Calculated properties

At the DFT (r2SCAN) level, ε-InAu3 (-0.75% biaxial strain in the (001) plane) (remark: without LO-TO splitting) shows a maximum zone-center phonon frequency (no LO-TO splitting) of 158 cm^-1.

According to DFT (r2SCAN), V4Pt (R-3m) (remark: without LO-TO splitting) has a maximum zone-center phonon frequency (no LO-TO splitting) of 316 cm^-1.

At the DFT (r2SCAN) level, MoHf3CN3 (Pm-3m) (remark: without LO-TO splitting) shows a maximum zone-center phonon frequency (no LO-TO splitting) of 597 cm^-1.

At the DFT (r2SCAN) level, ZnPb3S4 (P4/mmm) (remark: without LO-TO splitting) shows a maximum zone-center phonon frequency (no LO-TO splitting) of 325 cm^-1.

According to DFT-PBEsol, Al5P4As (I-4m2) (-2.4% uniaxial strain along [100]) (remark: without LO-TO splitting) has a maximum zone-center phonon frequency (no LO-TO splitting) of 476 cm^-1.

At the DFT-PBEsol level, AlGa5N2P4 (P3m1) (on the lattice of Ga5AlN2As4) (remark: without LO-TO splitting) shows a maximum zone-center phonon frequency (no LO-TO splitting) of 569 cm^-1.

According to PET-OMat-S (machine-learned potential), LaKSe2 (R-3m) (on the lattice of KSmSe2) (remark: without LO-TO splitting) has a maximum zone-center phonon frequency (no LO-TO splitting) of 176 cm^-1.

At the Hartree-Fock level, CuZn2GaTe4 (I-42m) (+1.6% biaxial strain in the (100) plane) (remark: without LO-TO splitting) shows a maximum zone-center phonon frequency (no LO-TO splitting) of 203 cm^-1.

At the DFT (r2SCAN) level, BaAlGaSe4 (Ama2) (+3% uniaxial strain along [001]) (remark: without LO-TO splitting) shows a maximum zone-center phonon frequency (no LO-TO splitting) of 382 cm^-1.

According to PET-OMat-S (machine-learned potential), RhTa5 (P4/mmm) (-1% biaxial strain in the (001) plane) (remark: without LO-TO splitting) has a maximum zone-center phonon frequency (no LO-TO splitting) of 181 cm^-1.

At the DFT (r2SCAN) level, Al7P2As5 (R3m) (remark: without LO-TO splitting) shows a maximum zone-center phonon frequency (no LO-TO splitting) of 459 cm^-1.

At the PET-OMAD-S (machine-learned potential) level, Hg4STe3 (Amm2) (remark: without LO-TO splitting) shows a maximum zone-center phonon frequency (no LO-TO splitting) of 225 cm^-1.

Measurements on Sn0.25Pb0.75Te (alloy, Fm-3m) find a highest zone-centre phonon of 35.7 cm⁻¹ (film, 300 K, infrared reflectivity). At the MACE-MPA-0 (machine-learned potential) level, SnPb3Te4 (R-3m) (remark: without LO-TO splitting) shows a maximum zone-center phonon frequency (no LO-TO splitting) of 144 cm^-1.

At the hybrid DFT (HSE06) level, MnCrNb2 (Fm-3m) (+2% uniaxial strain along [001], other dimensions held) (remark: without LO-TO splitting) shows a maximum zone-center phonon frequency (no LO-TO splitting) of 275 cm^-1.

At the rVV10 level, SnPS3 (R-3) (-3% uniaxial strain along [11-20], other dimensions held) (remark: without LO-TO splitting) shows a maximum zone-center phonon frequency (no LO-TO splitting) of 529 cm^-1.

According to DFT (LDA), RbBrF2 (P63/mmc) (+2% biaxial strain in the (0001) plane, other dimensions held) (remark: without LO-TO splitting) has a maximum zone-center phonon frequency (no LO-TO splitting) of 520 cm^-1.

At the PET-OMat-S (machine-learned potential) level, GaInAg2Te4 (I-42m) (remark: without LO-TO splitting) shows a maximum zone-center phonon frequency (no LO-TO splitting) of 192 cm^-1.

At the PET-OMAD-S (machine-learned potential) level, Rh3Ti2Y (P4/mmm) (remark: without LO-TO splitting) shows a maximum zone-center phonon frequency (no LO-TO splitting) of 268 cm^-1.

According to r2SCAN+D3(BJ), In2TeSe (P-6m2) (remark: without LO-TO splitting) has a maximum zone-center phonon frequency (no LO-TO splitting) of 215 cm^-1.

At the PET-MAD-S 1.6 (machine-learned potential) level, NbYSe4 (C2/c) (-1% biaxial strain in the (010) plane) (remark: without LO-TO splitting) shows a maximum zone-center phonon frequency (no LO-TO splitting) of 295 cm^-1.

At the DFT (r2SCAN) level, AlCdSiN3 (P21) (remark: without LO-TO splitting) shows a maximum zone-center phonon frequency (no LO-TO splitting) of 910 cm^-1.

According to DFT-PBEsol, CdCN2 (R-3m) (+1.2% shear strain between [11-20] and [1-100]) (remark: without LO-TO splitting) has a maximum zone-center phonon frequency (no LO-TO splitting) of 2044 cm^-1.

At the PET-OMAD-S (machine-learned potential) level, Cu3Sn (P63/mmc) (+0.75% shear strain between [1-100] and [11-20]) (remark: without LO-TO splitting) shows a maximum zone-center phonon frequency (no LO-TO splitting) of 217 cm^-1.

According to DFT-PBEsol, AlCs2H5 (P4/mmm) (remark: without LO-TO splitting) has a maximum zone-center phonon frequency (no LO-TO splitting) of 1469 cm^-1.